First-principles data

Task: estimate the DFT (PBEsol) result for the point defect H_i[0] in ordered W0.75Mo0.25O3 (P4) (32-atom supercell).
Answer: displacement d_max of the most displaced host atom 0.164 Å

Q: What does PBE+D3(BJ) give for a 2D sheet of TiSeTe (R3m) (number of layers: 1)?
A: The enthalpy of formation is -0.68 eV per atom.

Task: estimate the DFT (r2SCAN) result for a neutral Zn interstitial in Zn2SSe (P-4m2) (32-atom cell, from the pure elements).
Answer: defect formation energy 3.62 eV

Q: What does PBE+D3(BJ) give for a sheet of Ga2TeSe (Cm) (1 layer)?
A: The energy of cleavage is 0.31 J/m2.

Q: What does DFT (PBEsol) give for w-BN(11-20) (8.9 Å thin film)?
A: The γ_surf is 2.55 J/m2.

Q: What does DFT (PBE) give for the point defect Hg_Au in Sn2CuAu (P-3m1) (11.1% Hg substitution) (remark: doubtful: differences from other cells or methods may come from unequal k-meshes, smearings or other settings)?
A: The DOS within ~0.4 eV of EF is 0.345 states/eV per atom.

Task: estimate the PBE+D3(BJ) result for the point defect S_Te[0] (site 3 of 4) in BiSb3S2Te4 (Cm) (30-atom supercell).
Answer: avg. 1NN radial relaxation around the defect (+ outward, − inward) -0.103 Å and displacement d_max of the most displaced host atom 0.188 Å

Q: What does AM05 give for YInTeSe (R3m) (remark: doubtful: the gap is so narrow that the bands may be crossed or inverted)?
A: The computed smallest valence-to-conduction band gap at the same k-point is 1.022 eV.

Task: estimate the DFT (PBEsol) result for Hg5Se4Te (I-4m2) (remark: doubtful).
Answer: elastic modulus C44 20.37 GPa, ν (Hill average) 0.373, speed of sound (longitudinal, polycrystalline) 2.909 km/s, transverse elastic wave velocity in the polycrystal 1.311 km/s and Debye temperature from elastic constants 141.5 K

Task: estimate the DFT (r2SCAN) result for NiFe4 (Fmmm).
Answer: cell volume per atom 11.5 A^3/atom

Task: estimate the DFT (PBE) result for fcc Ni(001) (10.5 Å thin film).
Answer: mean nearest-neighbour distance 2.457 Å, film thickness measured between the outermost atomic centers 8.694 Å and min. internuclear distance 2.441 Å

Q: What does DFT (PBE) give for HfZrO4 (P21/m)?
A: The min. internuclear distance is 2.071 Å.

Task: estimate the DFT (PBEsol) result for Ge5Sn(11-20) (P3m1) (6.2 Å thick hydrogen-passivated film).
Answer: z_max − z_min of the non-H nuclei in the slab 4.308 Å and minimum pair distance r_min (H atoms omitted) 2.445 Å

Q: What does rVV10 give for a sheet of Tl2O (R-3m) (2 layers)?
A: The electron band mass is 0.15 m_0.

Q: What does DFT-LDA give for Sn8AuPd(010) (C222) (11.5 Å thin film) (remark: doubtful)?
A: The DOS within ~0.2 eV of EF is 0.431 states/eV per atom.

Task: estimate the DFT-LDA result for the point defect Ge_Si[0] (site 1 of 2) in ordered Sn0.25Si0.25Ge0.5 (R3m) (relative to the pure elements, supercell of 32 atoms).
Answer: defect formation energy -0.11 eV

Q: What does DFT (r2SCAN) give for the point defect Sb_Ge (site 1 of 2) in 4H-Ge (1/32 substitution)?
A: The a-axis lattice constant is 4.047 Å, the cell parameter along the c axis is 13.19 Å, the average bond length at the dopant site (4 nearest neighbors) is 2.639 Å and the lattice volume change on a per-atom basis is 2.566 %.

Task: estimate the DFT-LDA result for the point defect Al_Si (site 4 of 5) in SnSi5 (P-3m1) (1/30 substitution).
Answer: substitution energy 0.38 eV

Q: What does DFT (r2SCAN) give for Ti5HfN6 (P2/m)?
A: The DOS within ~0.4 eV of EF is 0.403 states/eV per atom.

Task: estimate the RPBE result for Ru3CoAl4 (Im-3m).
Answer: mixing energy relative to AlRu and AlCo in the Pm-3m structure -0.909 meV/atom

Q: What does optB86b-vdW give for CoLaSi(100) (P4/nmm) (6.0 Å thin film)?
A: The work function is 3.08 eV.
Experimentally, CoLaSi (P4/nmm) has a work function of 2.7 eV.

Q: What does DFT-LDA give for Rb2TeBr5Cl (I4mm)?
A: The electron band mass is 0.32 m_0.

Task: estimate the SevenNet-0 (machine-learned potential) result for CrAgS2 (R3m).
Answer: cell volume per atom 18.5 A^3/atom
Experiment gives it a volume of 17.93 Å³/atom (4 K, diffraction).

Q: What does PBE+D3(BJ) give for a 2D sheet of GaS (P6_3mc) (number of layers: 3)?
A: The valence band maximum below the vacuum level is 5.78 eV.
Experiment gives GaS (P63/mmc) an ionisation energy of 6.5 eV.